First-principles data

formula; space group; system; functional; remark; result; measured
SrCu₂O₃; No. 59; uniaxially strained by -0.5% along [001]; PBEsol; -; "maximum first-shell Sr–neighbour separation r_max 2.617 Å; average strain perpendicular to the loading direction 0.046 %"; -
SrCaSn₃O₈; No. 8; -; LDA; -; mean atomic volume 14 A^3/atom; -
Co₇Al; No. 225; uniaxially strained by -1.5% along [001]; PBEsol; -; calculated bandgap 0.0 eV; -
CaLaPdAu; F-43m; -; MACE-MPA-0 (machine-learned potential); -; "G_Hill 18.78 GPa; VRH-averaged elastic modulus E 50.72 GPa; single-crystal elastic constant C11 90.96 GPa; single-crystal elastic constant C12 39.37 GPa; single-crystal elastic constant C44 15.15 GPa; VRH Poisson's ratio 0.351"; -
Ba₂MgPd; No. 160; -; HSE06; -; "N(E) within ~0.2 eV of E_F 0.704 states/eV per atom; mean Fermi speed 3.271 10⁵ m/s"; -
ordered Sn₀.₅Si₀.₅O₂; No. 1; -; MACE-MPA-0+D3(BJ) (machine-learned potential); -; mean atomic volume 19 A^3/atom; -
hexagonal Li₃P; No. 194; at p = 3 GPa; HSE06@PBE; -; calculated direct gap E_g,dir 2.883 eV; -
NbMoSi4; C2/m; at 1.5 GPa; HSE06; -; calculated bandgap 0.0 eV; -
ZrHfMo; No. 156; -; PBEsol; -; "single-crystal elastic constant C33 190.8 GPa; single-crystal elastic constant C44 53.49 GPa; intraband plasma frequency ω_p (isotropic average) 4.867 eV; ω_p (basal plane) 3.695 eV; unscreened plasma frequency along c 6.616 eV; (ρλ)_avg over directions 9.477 10⁻¹⁶ Ω m²"; -
PbCd₂S₃; No. 44; uniaxially strained by +1.5% along [001]; PBEsol; without LO-TO splitting; maximum zone-center phonon frequency (no LO-TO splitting) 285 cm⁻¹; -
Fr₂NaGaCl₃F₃; No. 42; -; r2SCAN; -; heat of formation -2.4 eV per atom; -
Sr₂CuI₆; No. 12; -; PBEsol+SOC; -; net spin moment 0.0 μ_B/atom; -
Cd₂HgZnTeSe₂S; No. 6; -; r2SCAN; -; "Γ-point frequency of the computational cell's topmost phonon branch 260.6 cm⁻¹; mixing enthalpy with respect to Pmm2 Cd₂HgZnSe₃S and Pmm2 Cd₂HgZnTe₃S 8.681 meV/atom"; -
VTaNb; I4mm; -; PET-OMat-S (machine-learned potential); -; mean atomic volume 17 A^3/atom; -
Zn₂Hg₂Se₂STe; No. 6; -; Stillinger-Weber (force field); -; mean atomic volume 26 A^3/atom; -
Pb₂HgZn₃O₆; No. 156; -; r2SCAN; -; lowest Γ-point phonon frequency excluding acoustic modes (imaginary reported as negative) -33.88 cm⁻¹; -
ordered BaTe₀.₇₅S₀.₂₅; No. 221; -; HSE06; -; heat of formation -2.1 eV per atom; -
RbLiZnF6; P312; -1.5% uniaxial strain along [0001]; PBEsol; -; "energy difference ΔE with respect to the unstrained lattice 0.317 meV/atom; uniaxial stress σ (positive in tension) -0.403 GPa"; -
Ag4Sn2S2Te3Se; P1; -; r2SCAN; -; mean atomic volume 29 A^3/atom; -
MgHfCu₄; No. 216; -; PET-MAD-S 1.6 (machine-learned potential); -; "longitudinal wave speed c_L in a polycrystal 4.823 km/s; speed of sound (shear waves, polycrystal) 2.627 km/s; Debye temperature from elastic constants 361.1 K"; -
RbB₃S₅; No. 1; -; PBEsol; -; heat of formation -0.7 eV per atom; -
Sc2AsPO6; R3m; -; LDA; -; heat of formation -2.8 eV per atom; -
SnSi2; I-4m2; +2% biaxial strain in the (001) plane; LDA; doubtful: the gap is so narrow that the bands may be crossed or inverted; calculated bandgap 0.1 eV; -
ScCo; Pm-3m; -; HISS; -; mean atomic volume 17 A^3/atom; volume = 15.55 Å³/atom (diffraction)